Computed values

* Ag3Cd in P63/mmc: PBE (remark: doubtful: it includes the strain energy of another functional's geometry) energy of formation -0.02 eV/atom
* AgCuSn, slab cut parallel to the (001) plane, t ≈ 13 Å, outermost Sn atoms replaced with Sb: r²SCAN+D3(BJ) (remark: doubtful) work function 4.33 eV
* VPBr in P6_3mc, free-standing 2D crystal, 2L: PBE+D3(BJ) cleavage energy 0.70 J/m2
* CdHgZn2S4 in P3m1: PBE lowest optical phonon at the zone centre (negative if imaginary) 26.64 cm⁻¹
* bcc Fe in Im-3m, (111) surface, 9.8 Å film: PBE surface energy 2.77 J/m2; vs measured: Fe (bcc, Im-3m): mean surface energy 2.1 J/m²
* GaIn2PAs2 in I-4m2, (1 0 0)-oriented surface, film 8.4 angstroms in thickness: revPBE+D3 ionization energy 4.89 eV
* TeCrO6 in Pm: HSE06 calculated smallest direct gap 2.727 eV
* YNbO4 in P2/c: PBE (remark: doubtful: it includes the strain energy of another functional's geometry) energy of formation -3.19 eV/atom
* scheelite ThGeO4: r2SCAN energy of formation -3.02 eV/atom
* InGaNSb in P3m1: r2SCAN density of states within about 0.2 eV of the Fermi level 0.180 states/eV per atom
* In5Sb4Bi in Imm2, Se_Sb center (site 2 of 2), 12.5% Se doping: PBEsol lattice constant a 4.637 Å, lattice constant b 23.22 Å, lattice constant c 6.540 Å, mean distance from the doped site to its 4 nearest neighbours 2.784 Å, change in volume per atom -0.284 %
* ZnNi3TiSiO8 in R3m: PBE net moment 0.43 μB/atom
* β-Co: PBEsol volume 10.4 Å³/atom; vs measured: volume 11.13 Å³/atom (diffraction)
* CoPdNi in P3m1: PBE volume 12.6 Å³/atom
* Na2LiN3O6 in Imm2: SevenNet-l3i5 (machine-learned potential) (remark: doubtful: the cell and its end members may not have kept one structure) energy of mixing from NaNO2 and LiNO2 in the Imm2 structure 6.105 meV/atom
* GeSe2 in I-42d, (1 1 0)-oriented surface, film 10.7 angstroms in thickness: LDA (remark: doubtful: it includes the strain energy of another functional's geometry) surface energy 0.64 J/m2
* As2Se3 in P2_1/c, free-standing 2D crystal, 3L: HSE06@PBE calculated smallest direct gap 1.810 eV; vs measured: bulk As2Se3 (phase not stated): smallest direct gap 2.2 eV (single crystal, optical absorption and photoconduction)
* TaAl4 in C2/m: EAM (force field) (remark: doubtful: it relaxed to a cell whose proportions differ from the given one's by over 8%) volume 16.9 Å³/atom
* rock-salt BaO in Fm-3m, (001) surface, 16.8 Å film: PBEsol surface energy 0.37 J/m2
* thortveitite-type Mn2V2O7, (0 1 0)-oriented surface, film 4.3 angstroms in thickness: LDA surface energy 0.98 J/m2
* HfZrO4 in Pc: PBE calculated band gap 3.97 eV
* TiSb2, slab cut parallel to the (101) plane, t ≈ 11 Å, outermost Sb atoms replaced with Al: PBEsol work function 4.08 eV
* zincblende AlN, (1 1 0)-oriented surface, film 4.7 angstroms in thickness: PBEsol+D3 (remark: doubtful: it includes the strain energy of another functional's geometry) surface energy 2.91 J/m2
* Rb2CrF6 in Fm-3m: LAK (remark: doubtful) density of states within about 0.4 eV of the Fermi level 0.424 states/eV per atom, spin polarisation near the Fermi level 100 %